First-principles data

| Compound | Symmetry | Case | observed | Functional | Remark | Result |
|---|---|---|---|---|---|---|
| barium iron titanium oxide Ba2FeTiO6 | I4/mmm, #139 | - | - | PBE | - | formation energy from the elements -2.48 eV atom⁻¹ |
| Hf(AsO4)Cl | P4/nmm, #129 | - | - | DD-r²SCANH with spin-orbit coupling | - | DD-r2SCANH minimum direct gap minus fundamental gap 0.00 eV |
| cesium chromium fluoride CsCrF3 | C2/c, #15 | - | - | r²SCAN+U | - | maximum local magnetic moment 3.04 Bohr magnetons; net magnetization 0.00 T; energy advantage of parallel spin alignment over the best alternative arrangement -31 meV per magnetic atom |
| uranium zirconium tantalum nitride UZr2TaN4 | P3m1, #156 | - | - | r2SCAN | - | mean atomic volume 12.3 A^3/atom |
| Ba2ZrP2Cl2 | R-3m, #166 | no spin | - | PBE | - | ρ_calc 3.80 g/cm3; atomization energy per atom 4.47 eV atom⁻¹ |
| VP2O7 | P-1, #2 | - | volume = 13.61 Å³/atom (293 K, diffraction) | PBE | - | mean atomic volume 13.2 A^3/atom |
| RbKGe2Cl6 | Pc | - | - | HSE06 | - | calculated smallest valence-to-conduction band separation at the same k-point 3.47 eV |
| SrEuSiO4 | P-3m1, #164 | - | - | r²SCAN+rVV10 | the magnetic order is undecided | net magnetic moment μ 1.00 μB per atom |